DFT results

PET-OMAD-S (machine-learned potential) gives CsCu2Br3 (cesium copper bromide) (#63) a V/N of 27.9 Å3/atom. As measured, it has a volume of 29.52 Å³/atom (diffraction).
DFT-PBE gives GaCuSSe (#9) (biaxially strained by +0.75% in the (001) plane) a length of lattice vector a of 7.865 angstrom, a lattice constant b of 7.868 angstrom, a c lattice constant of 6.674 angstrom, a ρ of 4.839 g/cm³, a mean distance to the closest neighbouring atom of 2.348 angstrom and a min. S–1NN distance of 2.298 angstrom.